We ran PBEsol on hexagonal close-packed yttrium (+2.4% biaxial strain in the (0001) plane) and found that its atomic volume is 32.3 Å³ per atom. As measured, unstrained Y (P63/mmc) has a volume of 33.01 Å³/atom (diffraction).
We ran rev-vdW-DF2 on HfZr2S3Se3 (P3m1) and found that its atomic volume is 23.6 Å³ per atom.
We ran PBEsol on K2ZnZrO4 (F-43m) and found that its atomic volume is 22.0 Å³ per atom.
When NiSi3P4 (I-42m) (+3% uniaxial strain along [110]) is calculated with PET-OMAD-S (machine-learned potential), the atomic volume is 17.5 Å³ per atom. Experimentally, unstrained NiSi3P4 (I-42m) has a volume of 17.22 Å³/atom (diffraction).
When SrPd2As2 (I4/mmm) is calculated with rSCAN, the atomic volume is 19.9 Å³ per atom.
When EuRhBC (P4_1) is calculated with PBE+U, the atomic volume is 15.8 Å³ per atom.
We ran SevenNet-0 (machine-learned potential) on GeSc2Se2Te2 (I-4m2) and found that its atomic volume is 26.8 Å³ per atom.
We ran PBE on AgCuIn2Se4 (C2) and found that its atomic volume is 27.2 Å³ per atom.
When TiPt2Al3 (P-3m1) is calculated with PBE, the atomic volume is 15.8 Å³ per atom.
We ran rigid-ion Morse (force field) on ordered Ba0.5Sr0.5ZrO3 (Amm2) (remark: doubtful) and found that its atomic volume is 14.6 Å³ per atom.
We ran rigid-ion Morse (force field) on gahnite (zinc aluminate) (-3% biaxial strain in the (001) plane) and found that its atomic volume is 9.1 Å³ per atom. Experiment gives unstrained ZnAl2O4 (Fd-3m) a volume of 9.46 Å³/atom (diffraction).
We ran rev-vdW-DF2 on ordered GeS0.25Se0.75 (Pm) and found that its atomic volume is 22.9 Å³ per atom.